Calculated properties

[r2SCAN+rVV10] Bi2MgO6 (P42/mnm): bulk modulus = 147 GPa
[HSE] GeO2 (P-62c): theoretical least direct gap = 5.38 eV, density = 3.32 g/cm³, energy above competing phases = 49 meV/atom [measured: GeO2 (rutile, P42/mnm): band gap 4.68 eV (10 K, optical absorption); GeO2 (α): density 6.239 g/cm³]
[r²SCAN] Mn3Ni2Zn intermetallic (C2/m): net moment = 0.0 μB per atom
[r2SCAN+rVV10] InGeSe (R-3m): lattice thermal conductivity along c at 300 K by the Boltzmann equation in r2SCAN = 1.93 W/(m K), free path beyond which half of the heat is carried at 300 K by the Boltzmann equation in r2SCAN = 94.8 nm, share of the heat-carrying phonons' scattering that is by four-phonon collisions at 300 K by the Boltzmann equation in r2SCAN = 12.9 %, lattice thermal conductivity in r2SCAN with dispersion forces at 300 K in the best direction = 16.3 W/(m K)